PbGe3SSe3 (Cm), ε_[010] = -1.5%, uniaxial | HSE06 | V/N: 24.5 Å³/atom
Rb2MgIBr3 (Immm), at a pressure of 3 GPa | HSE06 | theoretical smallest valence-to-conduction band gap at the same k-point: 5.123 eV
NaBaP (F-43m) | PET-OMAD-S (machine-learned potential) | lowest q = 0 optical phonon frequency ν_opt (minus sign if imaginary): 137.1 cm⁻¹
NaMg2AlSeS3 (Cm), -2% biaxial strain in the (010) plane | mTASK | conduction-band effective mass: 0.48 m_e
C5H3I2N (Fmm2), at 2 GPa | HSE06+BSE | binding energy of the first direct exciton: 0.921 eV | energy of the first bright exciton: 3.337 eV | real part of the complex refractive index at 589 nm with excitonic effects: 2.266
CH4N2Se (P-42_1m) | SevenNet-0+D3(BJ) (machine-learned potential) | V/N: 12.5 Å³/atom
C14H6Br2O2 (P-1), at a pressure of 6 GPa | r²SCAN+D3(BJ) (remark: doubtful) | harmonic average of the effective mass of holes over crystal directions: 4.445 m_e
TaSiC2 (P3m1), under biaxial strain of +1.6% in the (0001) plane | PBEsol | theoretical energy gap: 0.00 eV
HgCoC4N4Se4 (I-4), under biaxial strain of -1.6% in the (001) plane | r²SCAN (remark: doubtful: it relaxed to a cell whose proportions differ from the given one's by over 8%) | V/N: 22.1 Å³/atom [measured: unstrained HgCoC4N4Se4 (I-4): volume = 21.00 Å³/atom (213 K, diffraction)]
Hf4SnC2As (P-6m2) | r²SCAN | mean density of states in a window of roughly ±0.2 eV centred on E_F: 0.239 states/eV per atom
C6H12N2S4Sn (C2/c) | HSE06 | theoretical energy gap: 3.70 eV
W2Ni6SiGe3 (I4mm), lattice fixed to that of W2Ru6SiGe3 | r²SCAN | nearest-neighbor distance averaged over all atoms: 2.527 angstrom | mean first-shell distance ⟨R⟩ for the Ni site: 2.759 angstrom
Cu3AsS4 (P-43m), under biaxial strain of +2% in the (111) plane | HSE06 | mean density of states in a window of roughly ±0.2 eV centred on E_F: 0.111 states/eV per atom
Sr3V2O8 (R-3m), +1% biaxial strain in the (10-10) plane | r²SCAN (remark: doubtful) | conduction-band effective mass: 2.20 m_e
Ag2InSeS2 (Cc), under biaxial strain of +1% in the (001) plane | MACE-MPA-0 (machine-learned potential) | E_strain: 1.041 meV atom⁻¹ | mean biaxial stress (tension positive): 0.647 GPa
HfCu4Zn (F-43m), -1% uniaxial strain along [110] | r²SCAN | theoretical energy gap: 0.00 eV